First-principles data

Experiment gives SnCs2Cl6 (cubic vacancy-ordered double perovskite, Fm-3m) at ambient pressure an optical gap of 3.97 eV (powder, UV-visible reflectance/absorption). At the PBEsol level, vacancy-ordered double perovskite SnCs2Cl6 (at 4.5 GPa) shows a calculated band gap of 2.21 eV.
In the lab, AlSb (F-43m) shows a band gap of 1.58 eV (sphalerite, 300 K, indirect). At the optB86b-vdW level, AlSb (#216) shows a calculated band gap of 1.24 eV.